| Formula | Symmetry | System | experiment | Method | Remark | Volume [Å³ per atom] |
|---|---|---|---|---|---|---|
| MgRe4O8 | R-3m, rhombohedral | - | - | SevenNet-l3i5 (machine-learned potential) | doubtful: it relaxed to a cell whose proportions differ from the given one's by over 8% | 10.8 |
| NiBrI | R3m, rhombohedral | (0001)-plane biaxial strain: +3% | - | PBE+D3(BJ) | - | 26.2 |
| Fe2P-type BaCl2 | - | - | BaCl2 (Fm-3m): volume 32.95 Å³/atom (diffraction) | PET-OMat-S (machine-learned potential) | - | 30.4 |
| WSiC2 | P6_3mc, hexagonal | ε_[0001] = -1.5%, uniaxial | - | DFT (PBE) | - | 11.7 |
| AgCu3O2 | R-3m | at 16 GPa | - | DFT (PBEsol) | - | 12.1 |
| orthorhombic LaScO3 | Pnma, orthorhombic | ε_[100] = +4.5%, uniaxial | unstrained LaScO3 (Pnma): volume 13.31 Å³/atom (diffraction) | DFT (r2SCAN) | - | 13.6 |
| Lu3Fe13C2 | P6/mmm, hexagonal | - | - | DFT (PBE) | - | 12.8 |
| WN | P6_3/mmc, hexagonal | - | WN (P-6m2): volume 10.23 Å³/atom (diffraction) | DFT (r2SCAN) | - | 10.1 |
| CeNi4Si | Cmmm, orthorhombic | - | - | DFT (PBE) | - | 13.9 |
| zinc-blende InAs | - | ε_[111] = +2%, uniaxial | unstrained InAs (F-43m): volume 27.79 Å³/atom (diffraction) | PET-MAD-S 1.6+D3(BJ) (machine-learned potential) | - | 28.3 |
| Ta2Si4C5 | R-3m, rhombohedral | - | - | rVV10 | - | 11.6 |
| cubic perovskite BaMoO3 | - | - | - | MS2 | - | 13.1 |
| SnGeSi5C5 | Cm | -1% biaxial strain in the (001) plane | - | DFT (PBEsol) | - | 16.5 |
| ordered Sc0.6Al0.4N | R-3m, rhombohedral | - | - | PET-OMat-S (machine-learned potential) | - | 10.3 |
| Nb4BCTe2 | P-3m1, trigonal | - | - | DFT (PBE) | - | 16.7 |
| In2GaSbAs2 | P3m1, trigonal | ε_[0001] = -0.8%, uniaxial | - | SevenNet-0 (machine-learned potential) | - | 29.7 |